| formula | symmetry | case | method | remark | result | experiment |
|---|---|---|---|---|---|---|
| hcp Co | - | - | DFT-PBE | - | density of states N(E) averaged over approximately E_F ± 0.2 eV 0.900 states/eV per atom; near-E_F spin polarization -65.77 %; maximum local spin moment 1.636 μ_B | ordered moment 1.71 μB (powder, for Co) |
| Co2HfSi2 | I4/mmm, No. 139 | biaxial ε_∥ = +2.4%, (001) plane | TPSS | - | density of states N(E) averaged over approximately E_F ± 0.2 eV 0.599 states/eV per atom | - |
| FePtMn6 | Cmcm, No. 63 | - | PET-OMat-S (machine-learned potential) | without LO-TO splitting | highest phonon wavenumber at q = 0 (without LO–TO splitting) 275 1/cm | - |
| MnP-type NiSi | Pnma, No. 62 | biaxial ε_∥ = -1%, (001) plane | DFT-PBE | - | average volume per atom 12 Å^3/atom | unstrained NiSi (Pnma): volume 12.10 Å³/atom (diffraction) |
| In2AlGaN4 | Cm, No. 8 | biaxial ε_∥ = +1%, (100) plane | DFT-PBEsol | - | electron effective mass m* 0.11 m₀ | - |
| Co2NiPt | I4/mmm, No. 139 | - | EAM (force field) | - | compression modulus 196 GPa | - |
| Co2Ni5 | Immm | - | DFT-PBEsol | - | ΔE_f 0.0 eV atom⁻¹ | - |
| Au | - | under biaxial strain of +1.6% in the (001) plane, other dimensions fixed | EAM (force field) | - | strain energy E_s 9.827 meV atom⁻¹; average in-plane stress (tensile positive) 5.627 GPa | - |
| Zr2Au | I4/mmm | - | DFT-PBEsol | without LO-TO splitting | highest phonon wavenumber at q = 0 (without LO–TO splitting) 213 1/cm | - |
| BiAlO3 | R3m, No. 160 | - | PBEsol+D3(BJ) | - | electron effective mass m* 0.30 m₀ | - |
| Zn2SSe | Cm, No. 8 | - | DFT-r2SCAN | - | mean distance between the zinc site and the 4 closest atoms 2.394 angstrom | - |
| CuAl2-type Ta2Ni | - | - | DFT (LDA) | - | average volume per atom 15 Å^3/atom | volume 15.69 Å³/atom (diffraction) |
| cubic TaC | - | - | r²SCAN+SOC | - | density of states N(E) averaged over approximately E_F ± 0.2 eV 0.303 states/eV per atom; average Fermi velocity 9.938 10⁵ m/s | - |
| PtPb4 | P4/nbm, No. 125 | at p = 6 GPa | DFT-PBEsol | - | unit-cell parameter a 6.571 angstrom; unit-cell parameter c 5.665 angstrom; D_calc 13.90 g cm⁻³; mean nearest-neighbour distance 2.843 angstrom; minimum first-shell distance around Pb 2.843 angstrom; d_max from Pb to its first coordination shell 3.657 angstrom | PtPb4 (D1d, P4/nbm) at ambient pressure: a = 6.65, c = 5.97 Å |
| La5Co2Al2Sn | Cmcm, No. 63 | - | DFT-PBE | - | maximum local spin moment 0.000 μ_B | - |
| zinc-blende CdTe | F-43m | - | DFT (LDA) | - | transverse acoustic velocity v_T in polycrystalline form 1.516 km/s; Θ_D (elastic) 158.3 K | transverse speed of sound 1.7 km/s (zincblende, 300 K), Debye temperature 158 K (from elastic constants, from measured elastic constants) |